r²SCAN run on zincblende MgTe finished: volume = 33.7 Å³/atom [experiment: MgTe (P63mc): volume = 33.00 Å³/atom (diffraction)]
PET-OMAD-S+D3(BJ) (machine-learned potential) run on Zn4SSe2Te (space group Pmm2) finished: formation energy = -0.57 eV/atom
SCAN run on ScAlN2O8 (space group C2) (remark: doubtful) finished: hole mass (harmonic mean over directions) = 4.787 m_e
PBEsol run on sulvanite Cu3NbS4 (space group P-43m), +1% uniaxial strain along [001] finished: hole mass (harmonic mean over directions) = 0.757 m_e, energy relative to the unstrained cell = 0.533 meV/atom, uniaxial stress, positive in tension = 0.990 GPa
r²SCAN run on Gd2CuO4 (space group I4/mmm) finished: calculated band gap = 0.00 eV [experiment: band gap = 1.41 eV (powder, diffuse reflectance)]
LDA run on MnFePtNi (space group Cmmm) finished: magnetic moment = 1.53 μB/atom
PET-MAD-S 1.6 (machine-learned potential) run on Pb3CdSe4 (space group R-3m) finished: formation energy = -0.67 eV/atom
WC run on rhombohedral CsGeCl3, +0.75% biaxial strain in the (0001) plane finished: calculated smallest direct gap = 1.165 eV
PET-OMat-S (machine-learned potential) run on Fe3Co2Mn (space group P4/mmm), -3% biaxial strain in the (001) plane, other dimensions held finished: energy relative to the unstrained cell = 24.26 meV/atom, mean in-plane stress, positive in tension = -10.77 GPa
PBEsol run on Sr2NbTiO6 (space group P4/mmm), at 4 GPa finished: lattice constant a = 3.933 Å, lattice constant c = 7.863 Å, density = 5.626 g/cm³, mean distance to the nearest neighbour = 2.106 Å, shortest distance from O to its first shell of neighbours = 1.948 Å, longest distance from O to its first shell of neighbours = 1.984 Å
PBE run on SbAlPAs (space group P3m1) finished: volume = 28.8 Å³/atom
PBEsol run on Ta3Nb3C4N2 (space group Pm) finished: density of states within about 0.4 eV of the Fermi level = 0.438 states/eV per atom
PET-MAD-S 1.6 (machine-learned potential) run on α-GeTe, +1% uniaxial strain along [11-20] (remark: without LO-TO splitting) finished: highest zone-center phonon = 147 cm-1 [experiment: unstrained GeTe (rhombohedral, R3m): highest zone-centre phonon = 122 cm⁻¹ (A1 mode, Raman)]
rev-vdW-DF2 run on CuAlNBr (space group R3m) finished: density = 4.516 g/cm³, mean distance to the nearest neighbour = 2.057 Å, lattice constant a = 3.486 Å, lattice constant c = 19.33 Å, mean distance from the Cu site to its 3 nearest neighbours = 2.013 Å
GW (G0W0@PBEsol) run on SnSi4C5 (space group P3m1), +1.5% biaxial strain in the (0001) plane finished: calculated smallest direct gap = 3.320 eV
vdW-DF2 run on MoReS2Te2 (space group P3m1) finished: density of states within about 0.2 eV of the Fermi level = 0.451 states/eV per atom
PET-OMAD-S (machine-learned potential) run on Ga4AlP2As3 (space group R3m), -0.5% biaxial strain in the (0001) plane finished: volume = 21.5 Å³/atom
rev-vdW-DF2 run on SnMoSe4 (space group P3m1) finished: volume = 23.4 Å³/atom
PBEsol run on YB12 (space group Fm-3m), on the lattice of ZrB12 finished: calculated band gap = 0.00 eV [experiment: unstrained YB12 (Fm-3m): band gap = 0 eV (a metal, no gap)]
PBE run on NiTaP2 (space group Pnma) finished: formation energy = -0.71 eV/atom
HSE06@PBE run on orthorhombic CaCl2 (space group Pnnm), -2.4% biaxial strain in the (010) plane finished: calculated band gap = 7.11 eV [experiment: unstrained CaCl2 (Pnnm): band gap = 10.5 eV (single crystal, XPS and quantum yield)]
PBEsol run on Sn2Si3Ge5 (space group I-4m2) finished: lattice constant a = 4.067 Å, lattice constant c = 28.93 Å, density = 4.752 g/cm³, mean distance to the nearest neighbour = 2.463 Å
PBEsol run on CdZnO2 (space group Cm), P1 order with 54% unlike pairs finished: formation energy = -1.22 eV/atom
PBE run on NaBiSe2 (space group R-3m) finished: volume = 27.6 Å³/atom
LDA run on LiAgS (space group F-43m) finished: formation energy = -0.75 eV/atom
PBE run on Fe2RhCo (space group Cmcm) finished: lattice constant a = 5.863 Å, lattice constant b = 8.310 Å, lattice constant c = 4.126 Å, density = 9.037 g/cm³, mean distance to the nearest neighbour = 2.497 Å, shortest distance from Rh to its first shell of neighbours = 2.524 Å
r²SCAN run on GeSn2 (space group P-3m1) (remark: doubtful: it includes the strain energy of another functional's geometry) finished: formation energy = 0.06 eV/atom
PET-OMAD-S (machine-learned potential) run on LiAlPI (space group R3m) finished: volume = 25.3 Å³/atom
PBEsol run on zinc-blende InP (space group F-43m), -1.5% uniaxial strain along [110], other dimensions held finished: lowest optical phonon at the zone centre (negative if imaginary) = 299.8 cm⁻¹
Stillinger-Weber (force field) run on Cd3Zn2Se5 (space group R3m), +0.5% biaxial strain in the (11-20) plane finished: volume = 25.7 Å³/atom
PET-MAD-S 1.6+D3(BJ) (machine-learned potential) run on Ca2H2ClBr (space group P4mm) finished: lowest optical phonon at the zone centre (negative if imaginary) = 107.9 cm⁻¹
PBEsol run on ScAlIn2O6 (space group R3), -3% uniaxial strain along [0001] finished: mean transverse strain = 0.707 %